According to rev-vdW-DF2, VZrS2Se2 (space group C2/m) has a total magnetic moment per atom of 0.2 Bohr magnetons per atom. At the hybrid DFT (HSE06) level, Fe<sub>6</sub>PtPdNi<sub>2</sub> (space group P4mm, no. 99) shows a total magnetic moment per atom of 2.2 Bohr magnetons per atom. According to PBEsol+SOC, Zr<sub>2</sub>FeN (space group P6<sub>3</sub>/mmc, no. 194) has a total magnetic moment per atom of 0.2 Bohr magnetons per atom. According to DFT (PBEsol), TaCo4Cu (space group F-43m) (+1.5% biaxial strain in the (001) plane) (remark: doubtful) has a total magnetic moment per atom of 0.5 Bohr magnetons per atom. According to hybrid DFT (HSE06), Cs2PuCl6 (space group P-3m1) has a total magnetic moment per atom of 0.4 Bohr magnetons per atom. In the lab, unstrained Fe5B2Si (tetragonal Cr5B3-type, I4/mcm) shows a saturation moment per atom of 1.169 μB (powder, 10 K, M(H) magnetisation). According to DFT (PBEsol), Fe<sub>5</sub>B<sub>2</sub>Si (space group I4/mcm, no. 140) (+1.6% strain applied along the [100] axis) has a total magnetic moment per atom of 1.0 Bohr magnetons per atom. According to DFT (PBEsol), Sc5Fe4Pd (space group P4/mmm) has a total magnetic moment per atom of 0.2 Bohr magnetons per atom. At the DFT (LDA) level, BaVH<sub>6</sub> (space group R-3, no. 148) shows a total magnetic moment per atom of 0.1 Bohr magnetons per atom.